Computed values

With HSE, we obtain for ordered AlSb0.75As0.25 (R-3m, no. 166) (6 GPa) a V/N of 20 Å³ per atom. With GGA-PBEsol, we obtain for Ti4Cr (I4/m) (+3% biaxial strain in the (001) plane) an a-axis length of 7.297 Å, a cell parameter along the c axis of 3.003 Å, a ρ_calc of 5.056 g/cc, an average distance from each atom to its closest neighbor of 2.558 Å, a minimum first-shell coordination distance d_min of Cr of 2.558 Å and a maximum first-shell Cr–neighbour separation r_max of 2.558 Å. Calculations on Ba2 Cd2 O2 Se1 Te1 (P3m1, no. 156) with r²SCAN yield a static ε_r of 11. With M06-SX, we obtain for Al1 As1 Ga2 O7 (Cm, no. 8) a calculated bandgap of 5.7 eV. With HSE, we obtain for Cs3 Ga1 I5 K1 (P1, no. 1) (remark: doubtful: it includes the strain energy of another functional's geometry) a ΔH_mix relative to K4GaI5 (I4) and Cs4GaI5 (I4) of 7.099 meV per atom. In experiments on MgTiO3 (R-3), the formation enthalpy is -1570 kJ/mol (298 K, Kubaschewski's thermochemical tables). Calculations on magnesium titanium trioxide (Cmcm, no. 63) with MACE-MPA-0+D3(BJ) (machine-learned potential) yield a formation energy of -3.0 eV atom⁻¹. Calculations on Fe2BiSbO8 (Immm) (+2.4% uniaxial strain along [100]) with r²SCAN yield a maximum site-projected spin moment of 4.048 μ_B, an elastic strain energy of 5.692 meV per atom and a uniaxial stress (tension positive) of 6.507 GPa. With GGA-PBEsol, we obtain for Al1 Au2 Ga1 O4 (P-6m2, no. 187) a C44 of 31.87 GPa, a Poisson's ratio (Hill) of 0.338, an isotropic aggregate V_P of 5.213 km/s, a polycrystalline transverse sound velocity of 2.581 km/s and a Debye temperature derived from elastic moduli of 382.1 K. With AM05, we obtain for barium silicide (P6/mmm, no. 191) (+1% axial strain along [11-20] at fixed cross-section) a D(E) averaged from about 0.2 eV below to about 0.2 eV above E_F of 0.594 states/eV per atom, an average Fermi velocity of 5.492 10⁵ m/s, an elastic strain energy of 0.675 meV per atom and a uniaxial stress (tension positive) of 0.683 GPa. With WC, we obtain for Ca1 Ge2 Ni2 (I4/mmm, no. 139) a D(E) averaged from about 0.2 eV below to about 0.2 eV above E_F of 0.615 states/eV per atom. With r2SCAN+D3(BJ), we obtain for Ge2 Hf1 O8 Zr1 (I-4m2, no. 119) a highest Γ-point phonon frequency of the simulation cell of 922.6 cm^-1 and a ΔH_mix relative to ZrGeO4 (I41/amd) and HfGeO4 (I41/amd) of 0.233 meV per atom. With HSE, we obtain for BaSr3Ca2S6 (Cm) a formation energy of -2.3 eV atom⁻¹. With rev-vdW-DF2, we obtain for Al1 Ge1 Pt6 (I-42m, no. 121) (remark: doubtful: it includes the strain energy of another functional's geometry) a formation energy of -0.5 eV atom⁻¹. Calculations on Ge1 Mg2 Rh4 Zr1 (P4/mmm, no. 123) with GGA-PBEsol yield a ρ(300 K) of 15 μΩ cm. Calculations on Mo1 N1 Ta1 (P4/nmm, no. 129) with GGA-PBEsol yield a D(E) averaged from about 0.2 eV below to about 0.2 eV above E_F of 0.263 states/eV per atom, a direction-averaged Drude plasma frequency of 5.690 eV, an unscreened plasma energy in the basal plane of 6.770 eV, a Drude ħω_p (c-axis component) of 2.338 eV, an orientationally averaged ρλ figure of merit of 12.53 10⁻¹⁶ Ω m² and a product of resistivity and electron mean free path in the ab plane of 8.948 10⁻¹⁶ Ω m². Calculations on Mg2STe (P3m1) (+2.25% biaxial strain in the (0001) plane, other dimensions held) with CAM-B3LYP yield a lowest ω_opt(Γ) (< 0 if imaginary) of 75.50 cm^-1.